DFT results

* 2H-tungsten disulphide (No. 194): r2SCAN+rVV10 atomic volume 18.1 Å³ per atom [measured: volume 17.68 Å³/atom (diffraction)]
* monoclinic Pd₂SiGe (No. 4): PET-OMAD-S (machine-learned potential) (remark: doubtful: it relaxed to a cell whose proportions differ from the given one's by over 8%) atomic volume 14.8 Å³ per atom
* tolbachite (cupric chloride): r2SCAN+D3(BJ) (remark: doubtful: a missing or small moment may come from starting with too little spin, or none) atomic volume 20.7 Å³ per atom [measured: volume 21.92 Å³/atom (diffraction)]
* GaAlSb2 (R3m): SevenNet-0 (machine-learned potential) atomic volume 30.2 Å³ per atom
* trigonal NbSSe (No. 164): PBE+D3(BJ) atomic volume 20.0 Å³ per atom
* InGaSSe (Cm): PBE+D3(BJ) atomic volume 25.2 Å³ per atom
* TlGaPAs (R3m): SevenNet-l3i5 (machine-learned potential) atomic volume 26.0 Å³ per atom
* zinc blende SiGe: DFT (LDA) atomic volume 20.9 Å³ per atom
* ZrVS8 (P422): DFT-PBE atomic volume 19.0 Å³ per atom
* Mg2Zn2Cd2SSe5 (P3m1): PET-OMAD-S (machine-learned potential) atomic volume 24.9 Å³ per atom
* Ba2TiNbO6 (Fm-3m): MACE-MPA-0 (machine-learned potential) atomic volume 13.8 Å³ per atom
* trigonal Ga₅AlN₆ (No. 157): MACE-MPA-0 (machine-learned potential) atomic volume 11.5 Å³ per atom
* monoclinic Cd₂GeSiO₆ (No. 14): DFT-PBEsol atomic volume 9.8 Å³ per atom
* orthorhombic Y₂Ni₂Ge (No. 71): DFT (r2SCAN) atomic volume 18.1 Å³ per atom
* sulvanite-type copper tantalum selenide: MACE-MPA-0 (machine-learned potential) atomic volume 23.7 Å³ per atom
* TaCu (P-6m2): EAM (force field) atomic volume 14.3 Å³ per atom
* B1 aluminum arsenide: r2SCAN+D4 atomic volume 17.9 Å³ per atom [measured: AlAs (F-43m): volume 22.67 Å³/atom (diffraction)]
* hexagonal CdAg (No. 187): MACE-MPA-0 (machine-learned potential) atomic volume 19.6 Å³ per atom [measured: CdAg (Pm-3m): volume 18.46 Å³/atom (diffraction)]
* trigonal LiSbTe₂ (No. 164): DFT-PBEsol atomic volume 27.4 Å³ per atom
* Pt2Mo-type VNi2 (Immm): MACE-MPA-0 (machine-learned potential) atomic volume 11.6 Å³ per atom [measured: volume 11.57 Å³/atom (diffraction)]
* orthorhombic CdHg₂Zn₂Te₅ (No. 44): Stillinger-Weber (force field) atomic volume 31.5 Å³ per atom
* hexagonal tungsten diphosphide (No. 187): DFT-PBE atomic volume 16.7 Å³ per atom [measured: WP2 (Cmc21): volume 14.64 Å³/atom (diffraction)]
* monoclinic TiAl₂ (No. 11): DFT (r2SCAN) atomic volume 16.0 Å³ per atom [measured: TiAl2 (Cmmm): volume 16.09 Å³/atom (diffraction)]
* orthorhombic Li₂Mg (No. 63): BLYP atomic volume 20.7 Å³ per atom
* tetragonal Ru₂ZnSi (No. 123): PET-OMAD-S (machine-learned potential) atomic volume 12.7 Å³ per atom
* NbMoAs2 (P-6m2): DFT-PBEsol atomic volume 16.3 Å³ per atom
* monoclinic Ti₃Co₄Al₅ (No. 6): DFT (r2SCAN) atomic volume 13.3 Å³ per atom
* B1 aluminum nitride: DFT-PBEsol atomic volume 8.3 Å³ per atom [measured: AlN (P63mc): volume 10.43 Å³/atom (diffraction)]
* Cd2Hg2SeTe3 (P3m1): DFT-PBEsol atomic volume 33.1 Å³ per atom
* monoclinic TaNbBi₂ (No. 7): DFT-PBE atomic volume 23.2 Å³ per atom
* In3GaPAs3 (Pmm2): DFT (r2SCAN) atomic volume 26.3 Å³ per atom
* monoclinic TiPd₂PtSi₃Ge (No. 6): PET-OMAD-S (machine-learned potential) atomic volume 15.1 Å³ per atom